Calculated properties

DFT-LDA predicts that ScNbC2 (P4/mmm, No. 123) has a DOS near EF (about ±0.2 eV) of 0.174 states/eV per atom and an avg. Fermi velocity vF of 4.651 10⁵ m/s.
DFT (PBEsol) gives MoCoNiSi6 (I4mm, No. 107) a DOS near EF (about ±0.2 eV) of 0.320 states/eV per atom.
DFT (PBEsol) gives Pb2GeSi (R3m, No. 160) (keeping the Sn2GeSi lattice) a DOS near EF (about ±0.2 eV) of 0.563 states/eV per atom and an avg. Fermi velocity vF of 7.649 10⁵ m/s.
AM05 gives B2 RuTa (Pm-3m, No. 221) a DOS near EF (about ±0.2 eV) of 1.561 states/eV per atom and an avg. Fermi velocity vF of 3.404 10⁵ m/s.
r2SCAN meta-GGA predicts that an isolated sheet of NbMoS4 (uniaxially strained in-plane by +1.5%, normal to a shortest lattice vector) has a DOS near EF (about ±0.2 eV) of 0.431 states/eV per atom.
rSCAN predicts that SnSiGe2 (P3m1) (+2% biaxial strain in the (0001) plane) has a DOS near EF (about ±0.2 eV) of 0.049 states/eV per atom.
DFT (PBE) predicts that RuNiGe (P63/mmc, No. 194) has a DOS near EF (about ±0.2 eV) of 0.832 states/eV per atom.
DFT (PBEsol) gives FeNi3B2 (Fmm2, No. 42) (+2% axial strain in the [010] direction) (remark: not the ground state) a DOS near EF (about ±0.2 eV) of 0.801 states/eV per atom, a degree of spin polarisation around EF of -27.99 %, a highest spin moment of any atom of 1.782 μB, an E_strain of 3.336 meV per atom and a uniaxial stress (tension positive) of 6.142 GPa.
DFT (PBEsol) gives ScZrIr4 (F-43m, No. 216) a DOS near EF (about ±0.2 eV) of 0.683 states/eV per atom.
DFT (PBE) predicts that TaSi3Ge4 (P-43m) has a DOS near EF (about ±0.2 eV) of 0.458 states/eV per atom, a Voigt–Reuss–Hill shear modulus of 25.08 GPa, a VRH-averaged elastic modulus E of 67.24 GPa, an elastic stiffness c11 of 96.64 GPa, an elastic stiffness c12 of 57.15 GPa and an elastic stiffness c44 of 29.43 GPa.
AM05 gives Cd2Mg2S3Te (Pmmm, No. 47) (at 8 GPa) a DOS near EF (about ±0.2 eV) of 0.075 states/eV per atom.
DFT (PBEsol) predicts that Li2CdSnGe2 (R3m) has a DOS near EF (about ±0.2 eV) of 0.173 states/eV per atom.
r2SCAN+rVV10 gives Pt5PdGe2Si (Amm2, No. 38) (at 9 GPa) a DOS near EF (about ±0.2 eV) of 0.201 states/eV per atom.
DFT (PBE) predicts that BaMnS3 (P63/mmc, No. 194) (FM ordering) (remark: doubtful) has a DOS near EF (about ±0.2 eV) of 0.160 states/eV per atom and a degree of spin polarisation around EF of -35.07 %.
Measurements on NbN (hexagonal epsilon-NbN, P63/mmc) find a shear modulus of 200.5 GPa (ceramic, 300 K, ultrasonic interferometry). Measurements on NbN (phase not stated) find a Young's modulus of 493 GPa. DFT (PBE) gives WC-type niobium(III) nitride a DOS near EF (about ±0.2 eV) of 0.113 states/eV per atom, a Voigt–Reuss–Hill shear modulus of 213.0 GPa, a VRH-averaged elastic modulus E of 521.1 GPa, an elastic stiffness c11 of 565.3 GPa, an elastic stiffness c12 of 204.9 GPa and an elastic stiffness c13 of 132.1 GPa.
PW91 predicts that MgPbF6 (P4/mmm, No. 123) (at 4.5 GPa) has a DOS near EF (about ±0.2 eV) of 0.302 states/eV per atom.
DFT-LDA gives Ta2Nb2VN5 (Imm2, No. 44) (at 4 GPa) a DOS near EF (about ±0.2 eV) of 0.432 states/eV per atom.
DFT (PBE) gives NbTiSi4 (Amm2, No. 38) a DOS near EF (about ±0.2 eV) of 0.413 states/eV per atom.
DFT (PBEsol) gives Au3In (Fm-3m, No. 225) a DOS near EF (about ±0.2 eV) of 0.282 states/eV per atom and an avg. Fermi velocity vF of 13.40 10⁵ m/s.
r2SCAN meta-GGA predicts that MnCoFe6 (Pmm2, No. 25) has a DOS near EF (about ±0.2 eV) of 1.144 states/eV per atom.
DFT-LDA gives HfMo (Cmmm, No. 65) a DOS near EF (about ±0.2 eV) of 1.081 states/eV per atom and an avg. Fermi velocity vF of 5.289 10⁵ m/s.
DFT (PBEsol) gives LaFe2AsN (Cmcm, No. 63) a DOS near EF (about ±0.2 eV) of 0.598 states/eV per atom.
DFT (PBE) predicts that InGaSb2 (Cm, No. 8) has a DOS near EF (about ±0.2 eV) of 0.414 states/eV per atom.
DFT (PBEsol) gives bismuth cobaltate (R3c, No. 161) (-1% equibiaxial strain in (0001)) (remark: doubtful: the average over energy may be far from the value at the Fermi level itself, and can even change the other way) a DOS near EF (about ±0.2 eV) of 0.335 states/eV per atom.